Computed values

Calculations on the molybdenum germanide Mo5Ge3 (#193) with r²SCAN+D3 yield a formation energy per atom of -0.02 eV atom⁻¹.
Calculations on Bi2ZnB2O7 (Pba2) with r²SCAN+rVV10 yield an isotropic shear modulus of 49.4 GPa, a polycrystalline elastic modulus E of 129 GPa, an isotropic Poisson's ratio of 0.305, an elastic stiffness constant C11 of 181 GPa, an elastic stiffness constant C12 of 73.9 GPa and an elastic stiffness constant C13 of 79.2 GPa.
Calculations on Cu2Sb (dicopper antimonide) (#129) with HSE06+D3 yield a formation energy per atom of -0.07 eV atom⁻¹. As measured, it has a formation enthalpy of -12.6 kJ/mol, or -0.0435 eV/atom (298 K).
With HSE06+D3, we obtain for the sodium ytterbium sulfide NaYbS2 (#166) a calculated E_gap of 2.33 eV. As measured, it has a band gap of 2.7 eV (optical absorption).
With PET-OMat (a learned potential that was trained on PBE), at its own relaxed structure and not DFT's, we obtain for alpha-SnO (P4/nmm) a formation energy per atom of -1.29 eV atom⁻¹. Experiment gives SnO (P4/nmm) a formation enthalpy of -286 kJ/mol (tetragonal).
Calculations on Sb2O5 (diantimony pentoxide) (#15) with r²SCAN+rVV10 yield an average volume per atom of 11.4 Å³/atom. Experiment gives it a volume of 11.37 Å³/atom (diffraction).
With HSEsol, we obtain for vacancy-ordered double perovskite cesium tin(IV) bromide a formation energy per atom of -1.38 eV atom⁻¹.
With PBE0, we obtain for Tl3AsS4 (Pnma) (on the r2SCAN+rVV10 structure) a calculated E_gap of 2.84 eV. Measurements on it find a band gap of 1.8 eV.
Calculations on cubic perovskite potassium niobium oxide with vdW-DF-cx yield an average volume per atom of 12.8 Å³/atom. Experiment gives KNbO3 (P4mm) a volume of 12.98 Å³/atom (diffraction).
Calculations on BaMnF4 (barium manganese tetrafluoride) (#36) with rVV10 yield a Mn spin moment of 4.07 μ_B. Measurements on it find an ordered moment of 4.8 μB (for Mn, neutron diffraction).
With vdW-DF3-opt2, we obtain for cubic Laves phase CaAl2 a unit-cell parameter a of 7.947 Å. When it is measured, a = 8.04 Å (C15 (Cu2Mg type), diffraction).
With r2SCAN meta-GGA, we obtain for ZrB12 (zirconium dodecaboride) (#225) a cohesive energy per atom of 6.38 eV atom⁻¹.
With rVV10, we obtain for ReB4 (rhenium tetraboride) (#194) a formation energy per atom of -0.14 eV atom⁻¹.
Calculations on LiEuPSe4 (Ama2) with HSE06 hybrid DFT yield an average volume per atom of 26.6 Å³/atom.
With optB86b-vdW, we obtain for β-brass (CuZn) an average volume per atom of 12.7 Å³/atom. Experiment gives it a volume of 12.77 Å³/atom (diffraction).
With PBE+D3, we obtain for orthorhombic SrPbO3 (Pnma) a unit-cell parameter a of 6.060 Å, a b-axis length of 8.394 Å and a length of lattice vector c of 5.897 Å. Measurements on SrPbO3 (Pnma) find a = 5.952 Å (14 K, powder XRD, on the paper's own axes).
Calculations on α-strontium orthophosphate with BEEF-vdW yield a bulk modulus B of 76 GPa. In experiments on Sr3(PO4)2 (R-3m), the bulk modulus is 89.5 GPa (powder, room-temperature synchrotron XRD in multianvil press to 20 GPa).
Calculations on AlB2-type magnesium diboride (#191) with SCAN yield an elastic stiffness constant C33 of 275 GPa, an elastic stiffness constant C44 of 75.2 GPa and an elastic stiffness constant C66 of 198 GPa.
With vdW-DF-cx, we obtain for the Sc-Rh compound ScRh3 (#221) an average volume per atom of 14.6 Å³/atom. Measurements on ScRh3 (Pm-3m) find a volume of 14.93 Å³/atom (diffraction).
Calculations on β-magnesium molybdate with r²SCAN0 yield an average volume per atom of 13.1 Å³/atom. As measured, it has a volume of 13.23 Å³/atom (293 K, diffraction).
With revPBE+D3, we obtain for Na2Ti2Sb2O (I4/mmm) a Ti spin moment of 0.28 μ_B.
With HSE06 hybrid DFT, we obtain for the cesium copper zirconium sulfide CsCuZrS3 (#63) a calculated smallest direct band-gap energy Eg,dir of 1.57 eV. As measured, it has a band gap of 1.42 eV (diffuse reflectance).
With DFT (PBE), we obtain for ZrSiO4 (zirconium orthosilicate) (#141) a total (electronic + ionic) dielectric constant of 13.6. Measurements on it find a static permittivity of 12 (tetragonal).
Calculations on the Mn-Sn compound Mn3Sn (#194) with r²SCAN+rVV10 yield a bulk modulus B of 74 GPa. When it is measured, the bulk modulus is 64.5 GPa (hexagonal kagome, antiferromagnetic, single crystal, 300 K, resonant ultrasound spectroscopy).